Simulation summary

Rb5AuI4 [I4/mmm] by HSE → theoretical band gap 3.52 eV
V₅Al [P4/mmm] by GGA-PBEsol → density of states within about 0.2 eV of the Fermi level 0.985 states/eV per atom, shear modulus (Hill average) 43.10 GPa, Young's modulus (Hill average) 119.5 GPa, elastic constant C11 275.4 GPa, elastic constant C12 132.1 GPa, elastic constant C13 128.0 GPa
alpha-Bi₂Te₃, uniaxially strained by -1.2% along [11̄00] by r2SCAN+D3(BJ) (remark: without LO-TO splitting) → highest zone-center phonon 147 cm-1 [lab value: unstrained Bi2Te3 (rhombohedral tetradymite-type, R-3m): highest zone-centre phonon = 138.7 cm⁻¹ (single crystal, 15 K, polarized Raman)]
In₅AlP₆ [P4̄m2] by GGA-PBEsol → transverse speed of sound in a polycrystal 2.766 km/s, elastic Debye temperature 316.5 K
LaLuNb2O8 [I-4], on the lattice of LaScNb2O8 by HSE → theoretical smallest direct gap 5.698 eV
Ag₂ZnPbTe₄ [I4̄2m] by GGA-PBEsol → volume 32.0 Å³/atom
CuCd₂GaSe₄ [I4̄] by PET-MAD-S 1.6 (machine-learned potential) → elastic constant C44 30.00 GPa, Poisson's ratio (Hill average) 0.337, longitudinal speed of sound in a polycrystal 3.864 km/s, transverse speed of sound in a polycrystal 1.917 km/s, elastic Debye temperature 218.8 K
velikite (Cu₂HgSnS₄), uniaxially strained by -0.8% along [100] by HSE → volume 21.6 Å³/atom